DFT results

Ge₂LaMo₂O₁₆Y₃ (#5)
functional: TASK
calculated minimum direct band gap: 2.919 eV

CdPb₅S₃Se₃ (#123)
functional: WC
remark: doubtful: the gap is so narrow that the bands may be crossed or inverted
calculated minimum direct band gap: 0.118 eV

C₆N₆Na₂Pt (#162), +1.5% (0001) biaxial strain, out-of-plane dimension fixed
functional: mTASK
calculated minimum direct band gap: 6.558 eV

CaMgTi4O10 (Amm2)
functional: LDA
calculated minimum direct band gap: 2.819 eV

MnPtO3 (R-3)
functional: r²SCAN
calculated minimum direct band gap: 1.414 eV

SbNSe (P21/c)
functional: HSE06+D3(BJ)
calculated minimum direct band gap: 1.700 eV

O₅Sc₂Sr₂ (#123), biaxially strained by -2.25% in the (100) plane
functional: GGA-PBEsol
calculated minimum direct band gap: 2.146 eV

CuI₄Li₃ (#38)
functional: rev-vdW-DF2
calculated minimum direct band gap: 2.077 eV

KS₂Yb (#194)
functional: DD-PBE0
remark: 4f levels left out
calculated minimum direct band gap: 4.532 eV

C₅H₇Br₂N₅ (#62), same cell size and shape as C₅H₇Cl₂N₅
functional: HSE06+D3
calculated minimum direct band gap: 3.606 eV

ordered RbMg₀.₅Cd₀.₅F₃ (#225)
functional: HLE16
calculated minimum direct band gap: 7.063 eV

InGa4Al2As7 (R3m), on the lattice of InGa4Al2P7
functional: r²SCAN
calculated minimum direct band gap: 1.334 eV

Ba₂O₄Ti (#139)
functional: GGA-PBEsol
calculated minimum direct band gap: 1.972 eV

H₆Rb₂Si (#225)
functional: DD-r²SCANH
calculated minimum direct band gap: 5.031 eV

C₄H₅N₃O₅ (#2)
functional: HISS
calculated minimum direct band gap: 3.919 eV

C4H3F2N (Pbca), at 3 GPa
functional: GW (G₀W₀@r²SCAN)
calculated minimum direct band gap: 5.804 eV

CaO₈Sb₂Sn (#12), same cell size and shape as SrSnSb₂O₈
functional: GW (G₀W₀@r²SCAN)
calculated minimum direct band gap: 3.582 eV

C₃Y₄ (#220), at 3 gigapascals
functional: evGW@r²SCAN
calculated minimum direct band gap: 0.792 eV

C8H9NSe (P-1), at 1.5 GPa
functional: HSE06+D3(BJ)
calculated minimum direct band gap: 2.802 eV

CO₂-III
functional: optB88-vdW
calculated minimum direct band gap: 7.186 eV

Mg3P2O8 (Cmce)
functional: B3PW91
calculated minimum direct band gap: 7.772 eV

C₂₀H₂₈Se₄ (#2), same cell size and shape as C₂₀H₂₈S₄
functional: TM
calculated minimum direct band gap: 1.058 eV

Cu4Zr2Te5S (Cm)
functional: evGW@r²SCAN
calculated minimum direct band gap: 0.829 eV

Pb₃SSe₃Zn (#38), at 0.5 gigapascals
functional: HSE
calculated minimum direct band gap: 0.909 eV

HfSiO4 (F-43m), +2.4% uniaxial strain along [110]
functional: GGA-PBEsol
calculated minimum direct band gap: 4.857 eV

As₂GePb (#122)
functional: PBE0
remark: doubtful: the run may have ended in a false, metastable or unconverged electronic or spin state
calculated minimum direct band gap: 0.230 eV

TiGe2O6 (P-31m)
functional: r²SCAN
calculated minimum direct band gap: 2.900 eV

Hf₂S₆Ti (#162)
functional: r²SCAN
calculated minimum direct band gap: 1.313 eV

ordered Ba₀.₅Sr₀.₅TiO₃ (#99), biaxially strained by +1.6% in the (001) plane
functional: HSEsol
calculated minimum direct band gap: 3.368 eV
lab value: Ba0.5Sr0.5TiO3 (alloy, Pm-3m): smallest direct gap = 3.96 eV (film, optical transmittance)

ITe₂ (#12)
functional: r²SCAN+D3(BJ)
calculated minimum direct band gap: 0.834 eV

ordered BaCl₁.₅Br₀.₅ (#164)
functional: HSE
calculated minimum direct band gap: 4.989 eV
m_h* (harmonic average over directions): 1.061 m_e

Cs₃SeTaTe₃ (#160)
functional: revM11
calculated minimum direct band gap: 6.571 eV